| formula | space group | case | theory | calculated energy gap [eV] | expt. |
|---|---|---|---|---|---|
| InAl2P2As | P3m1, No. 156 | - | WC | 0.7 | - |
| rock-salt BaS | - | (001) in-plane biaxial strain of +2% | HSE06@PBE | 3.0 | unstrained BaS (Fm-3m): band gap = 3.78 eV |
| rock-salt SrSe | - | under uniaxial strain of -2.4% in the [110] direction | PBE0@PBE | 3.7 | unstrained SrSe (NaCl structure, Fm-3m): band gap = 3.81 eV (2 K, indirect, X-Gamma) |
| parascandolaite (KMgF3) | - | (001) in-plane biaxial strain of +2.4% | DFT-PBEsol | 6.8 | - |
| CdCN2 | R-3m, No. 166 | pressurized to 20 GPa | HSE06@PBE | 3.4 | - |
| VW | Pm-3m, No. 221 | - | AM05 | 0.0 | - |
| MgTe | F-43m | - | HSEsol | 3.1 | band gap = 3.5 eV (quoted in the Experimental column of Table 1) |
| TaMo | P4/nmm, No. 129 | superlattice period 4 + 4 | WC | 0.0 | - |
| BN | F-43m, No. 216 | - | hybrid DFT (HSE06) | 5.8 | band gap = 6.2 eV (cubic, indirect) |
| PtS | P42/mmc | -1.5% uniaxial strain along [001] | hybrid DFT (HSE06) | 1.7 | unstrained PtS (tetragonal, B17, P42/mmc): optical gap = 0.8 eV (polycrystal) |
| Cs4ICl3 | Im-3m | - | hybrid DFT (HSE06) | 5.7 | - |
| TiO2 | Pnma | - | HSE03 | 4.4 | TiO2 (TiO2(B)): band gap = 3.0 eV (n-type) |